DFT results

hybrid DFT (HSE06) predicts that magnesium telluride (MgTe) (R-3m) has a computed smallest direct gap of 2.96 eV, a computed E_g (with SOC) of 2.67 eV and a computed lowest direct energy gap with spin–orbit effects of 2.80 eV. Experiment gives MgTe (F-43m) a band gap of 3.6 eV. Experiment gives MgTe (zincblende, F-43m) a band gap of 3.4 eV (direct, low temperature).